Calculated properties

compound & symmetry & expt. & theory & E_form [eV per atom] \\
\hline
potassium manganese bromide KMnBr₃ & Pnma, orthorhombic & - & r2SCAN+U+rVV10 & -1.57 \\
CdGa4Sb4S & R3m & - & r²SCAN & -0.34 \\
double perovskite Sr₂CrTaO₆ & - & - & r²SCAN & -3.16 \\
Tm4ZrN5 & I4/m & - & r²SCAN & -2.12 \\
strontium yttrium aluminum oxide Sr₆Y₂Al₄O₁₅ & C2, monoclinic & - & r2SCANh & -3.36 \\
BiSb₃Se₆ & P2₁/m, monoclinic & - & r2SCAN+rVV10 & -0.30 \\
BiRhS & P213 & - & r²SCAN & -0.49 \\
C14 TaFe₂ & - & formation enthalpy = -13.8 kcal/mol (298 K) & r²SCAN & -0.09 \\
La₃SbSe₂ & C2/m, monoclinic & - & r²SCAN & -2.02 \\
TiTeS & P21/m & - & r2SCAN+D4 & -1.18 \\
Ag₂HgSnTeSe₃ & Cm, monoclinic & - & r2SCAN+rVV10 & -0.23 \\
C₃O₆N₈ & P2₁2₁2, orthorhombic & - & r2SCAN+rVV10 & 0.17 \\
intermetallic Y₁₂MgNi₆ & Im-3, cubic & - & r²SCAN & -0.25 \\
intermetallic Ti₂Pt & I4/mmm, tetragonal & - & r²SCAN & -0.76 \\
silver oxide Ag₃O & P-31m, trigonal & - & r²SCAN & -0.13 \\
barium cobalt oxide Ba₃CoO₅ & P4/ncc, tetragonal & - & r²SCAN & -2.41 \\
scheelite-type rubidium perrhenate & - & formation enthalpy = -1108 kJ/mol & r2SCAN+rVV10 & -2.06 \\
ErAgTe2 & P3m1 & - & r2SCAN+rVV10 & -1.02 \\
manganese gallium germanide Mn₂GaGe & P2₁, monoclinic & - & r²SCAN & -0.12 \\
trigonal GST-427 & - & formation enthalpy = -134.9 kJ/mol (layered tetradymite-like, 298 K, silver-saturated, extrapolated from 455-505 K, EMF of galvanic cells) & r2SCAN+D4 & -0.06 \\
Ba4In6O13 & Iba2 & - & HSEsol & -2.07 \\
intermetallic La₆FeTl₂ & C2/m, monoclinic & - & r2SCAN+rVV10 & -0.24 \\
Hg₂Cd₂TeSe₃ & C2, monoclinic & - & r2SCAN+rVV10 & -0.43 \\
bismuth niobium oxide Bi₃NbO₇ & P-1, triclinic & - & r2SCAN+rVV10 & -1.85 \\